ordered Cd₀.₅Hg₀.₅Se₀.₅Te₀.₅ in R3m, at 1 GPa
functional: PBE
remark: without LO-TO splitting
highest phonon wavenumber at q = 0 (without LO–TO splitting): 155 cm^-1

PdPt₂Ti in P4mm, in the TiCo₂Pd lattice
functional: MACE-MPA-0 (machine-learned potential)
remark: without LO-TO splitting
highest phonon wavenumber at q = 0 (without LO–TO splitting): 322 cm^-1

Al₃P₂As in P3m1, (0001) plane strained biaxially by +1.6%
functional: PBE
remark: without LO-TO splitting
highest phonon wavenumber at q = 0 (without LO–TO splitting): 420 cm^-1

Al₂GaB₃N₆ in P3m1
functional: r²SCAN
remark: without LO-TO splitting
highest phonon wavenumber at q = 0 (without LO–TO splitting): 1228 cm^-1

Sn₆SSe₂Te₃ in C2/m
functional: PET-OMAD-S (machine-learned potential)
remark: without LO-TO splitting
highest phonon wavenumber at q = 0 (without LO–TO splitting): 141 cm^-1

Na₆PBi in P6̄m2, (0001) plane strained biaxially by +1.5%
functional: PET-OMAD-S (machine-learned potential)
remark: without LO-TO splitting
highest phonon wavenumber at q = 0 (without LO–TO splitting): 213 cm^-1

rock-salt baria in Fm3̄m, at 1 GPa
functional: r²SCAN
remark: without LO-TO splitting
highest phonon wavenumber at q = 0 (without LO–TO splitting): 126 cm^-1
measured: BaO (Fm-3m) at ambient pressure: highest zone-centre phonon 146 cm⁻¹ (infrared TO mode)

CoCu₃ in Fm3̄m
functional: SevenNet-l3i5 (machine-learned potential)
remark: not the ground state; without LO-TO splitting
highest phonon wavenumber at q = 0 (without LO–TO splitting): 247 cm^-1